Simulation summary

| Crystal | Space group | Method | Theoretical band gap [eV] | expt. |
|---|---|---|---|---|
| HfZr3Sn2 | P-4m2, #115 | r2SCAN | 0.00 | - |
| Ba2IrH5 | I4mm, #107 | HSE06 | 0.79 | - |
| indium(III) phosphide | - | HSE06 | 1.42 | band gap 1.41 eV (zincblende, 0 K) |
| YbUPo4 | Imm2, #44 | HSE06 | 0.00 | - |
| K2TlRuBr6 | P-1, #2 | HSE06 | 1.80 | - |
| ScAl2Ge | I4/mmm, #139 | r2SCAN | 0.00 | - |
| HfP2S6 | Fdd2, #43 | HSE06 | 3.24 | - |
| RbMgTiF6 | Imma, #74 | r2SCAN+U | 2.01 | - |
| SrCaO2 | I4_1/amd, #141 | GW (G0W0@r2SCAN) | 6.01 | - |
| Ca2Sc2Pb2O | I4/mmm, #139 | HSE06 | 0.00 | - |
| CaLa5Te8 | I-4, #82 | r2SCAN+rVV10 | 0.00 | - |
| CsCoRuCl6 | C2, #5 | HSE06 | 2.11 | - |
| SrMgAsH | P4/nmm, #129 | r2SCAN | 1.68 | - |
| Rb7NbAs4 | Pmn2_1, #31 | HSE06 | 1.59 | band gap 1.8 eV |
| RbFePdF6 | P312, #149 | r2SCAN+U | 2.37 | - |
| PuO2 | Fm-3m | HSE06 | 3.01 | PuO2 (Fm-3m): band gap 2.8 eV (film, 295 K, optical absorption) |